At the AM05 level, Al2Se5 [I4/m] (+2% uniaxial strain along [100], other dimensions held) shows an energy relative to the unstrained cell of 1.311 meV/atom and a uniaxial stress, positive in tension of 0.925 GPa. At the r2SCAN level, Pt₄Sn₃SiS₄ [P1] shows a hole mass (harmonic mean over directions) of 0.405 m_e, a highest zone-centre vibration of the computed cell of 360.8 cm⁻¹ and an energy of mixing from PtSiS and PtSnS in the Pca21 structure of 31.13 meV/atom. According to r2SCAN, SrTa₂S₅O [Cm] has a formation energy of -1.72 eV per atom. According to r2SCAN, Sc3CoIn2 [P4/mmm] (+1.2% biaxial strain in the (110) plane) has a lowest optical phonon at the zone centre (negative if imaginary) of 74.46 cm⁻¹. According to r2SCAN+D3(BJ), KLaGe2O6 [Imm2] has a volume of 10.9 Å³ per atom. At the optB88-vdW level, the V-Cu compound VCu₃ [Pm-3m] (in the VIr₃ lattice) shows a density of states within about 0.2 eV of the Fermi level of 0.639 states/eV per atom, a mean Fermi velocity of 3.789 10⁵ m/s, a spin polarisation near the Fermi level of -1.65 % and a largest spin moment on one atom of 2.293 μB. According to r2SCAN, ordered ScTe₀.₅Se₁.₅ [P1] has a longest distance from Se to its first shell of neighbours of 2.790 Å. According to SevenNet-0 (machine-learned potential), YTl2BiSe2S2 [P2/m] has a formation energy of -0.95 eV per atom. According to HSE06, the Nb-In-Pb compound NbInPb [Cmcm] has a density of states within about 0.2 eV of the Fermi level of 0.237 states/eV per atom. At the ωB97X level, B4PAs2Sb [Pmm2] (+1% biaxial strain in the (100) plane, other dimensions held) shows a theoretical band gap of 5.91 eV. At the PET-OMAD-S (machine-learned potential) level, ordered W₀.₃₇₅Mo₀.₆₂₅ [P-4m2] shows a volume of 15.5 Å³ per atom. At the MGGAC level, Sn₄HfS₄Se₆ [P3m1] shows an electron effective mass of 0.52 electron masses. According to r2SCAN, Hf2ZrVZn2Ga2 [C222] has a density of states within about 0.4 eV of the Fermi level of 0.617 states/eV per atom, a highest zone-centre vibration of the computed cell of 241.9 cm⁻¹ and an energy of mixing from HfZrZnGa and HfVZnGa in the I-4m2 structure of 26.83 meV/atom. According to HSE06, tantalum vanadium silicide (TaVSi₄) [Cm] (in the TaNbSi₄ lattice) has a theoretical band gap of 0.00 eV. According to PBEsol, LiAg3O2 [Pn-3m] has a formation energy of -0.21 eV per atom. At the r2SCAN level, strontium aluminum oxide (SrAlO₃) [Pm-3m] (+3% shear deformation between [110] and [001]) (remark: without LO-TO splitting) shows a highest zone-center phonon of 635 cm⁻¹. At the r2SCAN level, titanium gallium silicide (TiGaSi) [Cmcm] shows a volume of 14.9 Å³ per atom. According to r2SCAN, InSiTe₂S [C2] (remark: doubtful: it includes the strain energy of another functional's geometry) has a formation energy of -0.43 eV per atom. According to r2SCAN+rVV10, tin iron iodide (SnFe₂I₆) [C2/m] has a volume of 35.0 Å³ per atom. According to r2SCAN+D3(BJ), As2Se3 [C2/m] (-1.5% uniaxial strain along [010], other dimensions held) has a lowest optical phonon at the zone centre (negative if imaginary) of 46.21 cm⁻¹. At the HSE06 level, MoNi4 [I4/m] (-3% biaxial strain in the (001) plane) (remark: without LO-TO splitting) shows a highest zone-center phonon of 282 cm⁻¹. At the r2SCAN level, the Pd-Cu-Au-Zn compound Pd₆CuAu₂Zn₃ [Cmmm] (at 20 GPa) (remark: without LO-TO splitting) shows a highest zone-center phonon of 267 cm⁻¹. At the HSE06 level, Rb₃La₃S₃Te₂Se [Cm] (in the K₃La₃S₃Te₂Se lattice) shows a theoretical smallest direct gap of 2.945 eV. At the MACE-MPA-0+D3(BJ) (machine-learned potential) level, Sr2ZrTiO6 [C2/m] (-1.6% biaxial strain in the (001) plane) shows a volume of 12.8 Å³ per atom. According to TPSS, the Co-Hf-V compound Co₄Hf₃V [Im-3m] (remark: doubtful: it includes the strain energy of another functional's geometry) has an energy of mixing from CoV and CoHf in the Pm-3m structure of 35.05 meV/atom. According to SG4, cubic GeTe [Fm-3m] has a volume of 25.3 Å³ per atom. Measurements on it find a volume of 26.81 Å³/atom (diffraction). At the SCAN+rVV10 level, YSeI [Pmmn] shows a theoretical smallest direct gap of 2.608 eV. At the MACE-MPA-0+D3(BJ) (machine-learned potential) level, calcium magnesium vanadium iodide (CaMgVI₆) [P312] shows a lowest optical phonon at the zone centre (negative if imaginary) of 45.15 cm⁻¹. According to HSE06, scandium niobium telluride (Sc₄NbTe₄) [C2/m] (in the Sc₄SbTe₄ lattice) has a density of states within about 0.2 eV of the Fermi level of 0.332 states/eV per atom. At the rVV10 level, WZr₂S₃Se₃ [P3m1] shows an elastic constant C33 of 49.21 GPa, an elastic constant C44 of 13.54 GPa and a Poisson's ratio (Hill average) of 0.232. According to PBEsol, Ag₂InBSe₄ [I-4] has an elastic Debye temperature of 194.5 K. According to PBEsol+D3, NaC2Se2 [C2/m] has a theoretical band gap of 0.55 eV.